crystal	space group	method	total magnetic moment per atom [μB/atom]	lab value
YbNi4B	P6/mmm	DFT-r2SCAN	0.00	-
K2NaNpCl6	P21/c	r2SCAN+U	0.40	-
Sr5Ga2	C2/c	DFT-r2SCAN	0.00	-
Cs2AgMgF6	P4/mmm	DFT-r2SCAN	0.00	-
EuNiGe3	I4mm	DFT-r2SCAN	0.00	saturation moment per atom = 1.4 μB (BaNiSn3-type tetragonal, single crystal, in a saturating field, 1.8 K, single-crystal magnetisation)
RbYbInTe3	Cmcm	r2SCAN+rVV10	0.02	-
Yb4AmO(BO3)3	Cm	DFT-r2SCAN	0.02	-
CaLa2CoO6	P-1	r2SCAN+U	0.00	-
La2Mn3Cu9P7	P-6	DFT-r2SCAN	0.23	-
Mn2RuSe4	C2/m	DFT-r2SCAN	1.14	-
V2Pd3Au2	P-1	DFT-r2SCAN	0.00	-
Ca5LaIn4	P4/mmm	DFT-r2SCAN	0.00	-